{"formula": "orthorhombic CrB", "case": "shear strain of +2.25% between the [001] and [010] directions", "xc": "r2SCAN", "remark": "without LO-TO splitting", "highest zone-center phonon [cm-1]": 839}
{"formula": "alpha-cristobalite GeO2", "sg": "P4_12_12, No. 92", "case": "under biaxial strain of -0.5% in the (100) plane", "xc": "PBEsol", "remark": "without LO-TO splitting", "highest zone-center phonon [cm-1]": 909, "experiment": "unstrained GeO2 (rutile-type, P42/mnm): highest zone-centre phonon = 873 cm⁻¹ (300 K, micro-Raman spectroscopy)"}
{"formula": "CdSn4Te5", "sg": "I4/mmm, No. 139", "xc": "r2SCAN", "remark": "without LO-TO splitting", "highest zone-center phonon [cm-1]": 123}
{"formula": "In4GaP4Sb", "sg": "Imm2, No. 44", "xc": "GFN1-xTB (tight binding)", "remark": "without LO-TO splitting", "highest zone-center phonon [cm-1]": 351}
{"formula": "SrGaSi", "sg": "I41md", "xc": "PET-MAD-S 1.6 (machine-learned potential)", "remark": "without LO-TO splitting", "highest zone-center phonon [cm-1]": 342}
{"formula": "MgPt2In", "sg": "I4/mmm, No. 139", "case": "under biaxial strain of +1.5% in the (001) plane", "xc": "r2SCAN", "remark": "without LO-TO splitting", "highest zone-center phonon [cm-1]": 276}
{"formula": "SrLaRh2N2", "sg": "P-4m2", "xc": "PET-OMat-S (machine-learned potential)", "remark": "without LO-TO splitting", "highest zone-center phonon [cm-1]": 760}
{"formula": "Sc2NiAs", "sg": "Amm2, No. 38", "xc": "PBEsol", "remark": "without LO-TO splitting", "highest zone-center phonon [cm-1]": 264}
{"formula": "KMgCuS2", "sg": "P2/c, No. 13", "case": "shear strain of +3% between the [001] and [010] directions", "xc": "PBEsol", "remark": "without LO-TO splitting", "highest zone-center phonon [cm-1]": 420}
{"formula": "MnNiIrPt", "sg": "Pmmm", "xc": "r2SCAN", "remark": "without LO-TO splitting", "highest zone-center phonon [cm-1]": 247}
{"formula": "Cs2Li2SnO4", "sg": "C2/m, No. 12", "case": "fixed Rb2Li2SnO4 cell", "xc": "PBEsol", "remark": "without LO-TO splitting", "highest zone-center phonon [cm-1]": 668}
{"formula": "Mg3Cu4S5Se2", "sg": "R3m, No. 160", "xc": "PBEsol", "remark": "without LO-TO splitting", "highest zone-center phonon [cm-1]": 372}
{"formula": "BeZn3S4", "sg": "P-43m", "case": "-0.8% uniaxial strain along [001]", "xc": "PBEsol", "remark": "without LO-TO splitting", "highest zone-center phonon [cm-1]": 509}
{"formula": "CsRbK2ZnAs2", "sg": "R3m, No. 160", "xc": "PET-OMat-S (machine-learned potential)", "remark": "without LO-TO splitting", "highest zone-center phonon [cm-1]": 308}
{"formula": "CsMg4PAs2", "sg": "P4/mmm, No. 123", "case": "under biaxial strain of -2% in the (100) plane", "xc": "PBEsol", "remark": "without LO-TO splitting", "highest zone-center phonon [cm-1]": 323}
{"formula": "In5GaSe3S3", "sg": "P3m1, No. 156", "case": "under biaxial strain of +1.5% in the (0001) plane", "xc": "rVV10", "remark": "without LO-TO splitting", "highest zone-center phonon [cm-1]": 257}
{"formula": "Si5C", "sg": "P3m1, No. 156", "xc": "PET-OMat-S (machine-learned potential)", "remark": "without LO-TO splitting", "highest zone-center phonon [cm-1]": 724}
{"formula": "C11b Cr2Al", "case": "+2% [100] uniaxial strain, lateral dimensions fixed", "xc": "HSE06", "remark": "without LO-TO splitting", "highest zone-center phonon [cm-1]": 430}
{"formula": "TiIrBi", "sg": "F-43m, No. 216", "case": "at a pressure of 2 GPa", "xc": "PBEsol", "remark": "without LO-TO splitting", "highest zone-center phonon [cm-1]": 207}
{"formula": "Ti6VMoC4", "sg": "R3m, No. 160", "xc": "SevenNet-l3i5 (machine-learned potential)", "remark": "without LO-TO splitting", "highest zone-center phonon [cm-1]": 689}
{"formula": "MoAs", "sg": "P4/nmm, No. 129", "xc": "HSE06", "remark": "without LO-TO splitting", "highest zone-center phonon [cm-1]": 286}
{"formula": "Rb2KTlCl4", "sg": "P2/m, No. 10", "xc": "HSE06", "remark": "without LO-TO splitting", "highest zone-center phonon [cm-1]": 148}
{"formula": "AgHg2GaS4", "sg": "I-42m, No. 121", "xc": "BLYP", "remark": "without LO-TO splitting", "highest zone-center phonon [cm-1]": 290}
{"formula": "MgHfIr2", "sg": "Fm-3m, No. 225", "xc": "AM05", "remark": "without LO-TO splitting", "highest zone-center phonon [cm-1]": 319}
{"formula": "Mg2SeTe", "sg": "P4/mmm, No. 123", "case": "shear strain of +3.38% between the [100] and [001] directions", "xc": "PBEsol", "remark": "without LO-TO splitting", "highest zone-center phonon [cm-1]": 247}
{"formula": "Al4AuCu", "sg": "I422, No. 97", "case": "fixed Mg4AuCu cell", "xc": "HSE06", "remark": "without LO-TO splitting", "highest zone-center phonon [cm-1]": 195}
{"formula": "Mg3Zn2O5", "sg": "Immm", "case": "at 4 GPa", "xc": "PBEsol", "remark": "without LO-TO splitting", "highest zone-center phonon [cm-1]": 596}
{"formula": "RbAg2YCl6", "sg": "R-3", "xc": "HSE06", "remark": "without LO-TO splitting", "highest zone-center phonon [cm-1]": 253}
{"formula": "Sc3Ag2Zn", "sg": "P4/mmm", "xc": "PBEsol", "remark": "without LO-TO splitting", "highest zone-center phonon [cm-1]": 211}
{"formula": "Sr3Ti2ZrO9", "sg": "P-3m1", "case": "-2.4% biaxial strain in the (0001) plane", "xc": "r2SCAN", "remark": "without LO-TO splitting", "highest zone-center phonon [cm-1]": 893}
{"formula": "8H-SiC", "case": "under uniaxial strain of +1.5% in the [0001] direction", "xc": "PBEsol", "remark": "without LO-TO splitting", "highest zone-center phonon [cm-1]": 917, "experiment": "unstrained SiC (3-layer polytype, F-43m): highest zone-centre phonon = 795 cm⁻¹ (Raman)"}
{"formula": "InGaPSb", "sg": "Pmm2", "case": "-1.5% uniaxial strain along [100]", "xc": "PBEsol", "remark": "without LO-TO splitting", "highest zone-center phonon [cm-1]": 311}